Calculated properties

Within DFT (r2SCAN), Nb2ReTc in Fm-3m is found to have an E_f of -0.39 eV/atom.
Within DFT-PBEsol, ScNb2B4C in R-3m is found to have a net spin moment of 0.00 μB per atom.
Within DFT (r2SCAN), silver monoxide in Fm-3m is found to have an RMS Fermi velocity vF,rms of 5.75 10⁵ m/s.
Within PBEsol, at 300 K with vibrations, Yb2InGe2 in P4/mbm is found to have a V(300 K) from PBEsol including phonons of 22.26 Å³/atom. When Yb2InGe2 (P4/mbm) is measured, the volume is 22.30 Å³/atom (120 K, diffraction).
PtBe2 in I4/mmm was studied in DFT (r2SCAN), where its density equals 10.31 g cm⁻³, its decomposition energy ΔEd (compound minus competing phases) equals 325 meV/atom, its crystal binding energy relative to isolated atoms equals 4.76 eV/atom and its DOS at the Fermi level equals 0.21 per eV per atom.
Within DFT (r2SCAN), ZrNiSiH in P3m1 is found to have a density of 6.25 g cm⁻³, a decomposition energy ΔEd (compound minus competing phases) of 36 meV/atom, a crystal binding energy relative to isolated atoms of 5.07 eV/atom and a DOS at the Fermi level of 0.34 per eV per atom.
LiPdBi in F-43m was studied in DFT-PBEsol, where its square-wire resistivity ρ (w = 8 nm, T = 300 K) equals 24.7 uOhm cm.
lithium indium sulfide in P-4m2 was studied in HSE06+D3, where its E_f equals -1.10 eV/atom.